DFT results

According to hybrid DFT (HSE06), hexagonal LaNi2Ir3 in P6/mmm has a calculated band gap of 0.00 eV.
According to hybrid DFT (HSE06), half-Heusler FeTiTe has a calculated band gap of 2.03 eV.
According to DFT (r2SCAN), orthorhombic WCoRu in Ima2 has a calculated band gap of 0.00 eV.
According to hybrid DFT (HSE06), tetragonal Ba3GeO in I4/mcm has a calculated band gap of 0.32 eV. Experiment gives Ba3GeO (orthorhombic inverse perovskite, Pnma) a band gap of 0.58 eV (ceramic, 300 K, diffuse reflectance).
At the r2SCAN+U level, cubic Ba2LaFeO6 in Fm-3m shows a calculated band gap of 1.58 eV.
According to hybrid DFT (HSE06), tetragonal Rb2TeI4 in I4/mmm has a calculated band gap of 2.24 eV.
At the hybrid DFT (HSE06) level, monoclinic BaBi2Ga2O7 in C2 shows a calculated band gap of 4.15 eV.
According to DFT (r2SCAN), tetragonal HfOS in P4/nmm has a calculated band gap of 1.52 eV.
According to r2SCAN+rVV10, RbTl3U2Se6 in C2/m has a calculated band gap of 0.37 eV.
At the hybrid DFT (HSE06) level, triclinic C11H9AuCl3N in P-1 shows a calculated band gap of 2.62 eV.
At the r2SCAN+rVV10 level, tetragonal SmPoCl in P4/nmm (remark: 4f levels left out) shows a calculated band gap of 0.55 eV.
According to hybrid DFT (HSE06), PaAt4 in C2/m has a calculated band gap of 2.60 eV.
At the DFT (r2SCAN) level, orthorhombic LuTaB4 in Immm shows a calculated band gap of 0.00 eV.
According to hybrid DFT (HSE06), monoclinic PtTeCl2 in P21/m has a calculated band gap of 2.12 eV.
According to hybrid DFT (HSE06), triclinic C23H34O3 in P1 has a calculated band gap of 4.71 eV.
At the hybrid DFT (HSE06) level, trigonal NaCaBiCl6 in P-31c shows a calculated band gap of 5.10 eV.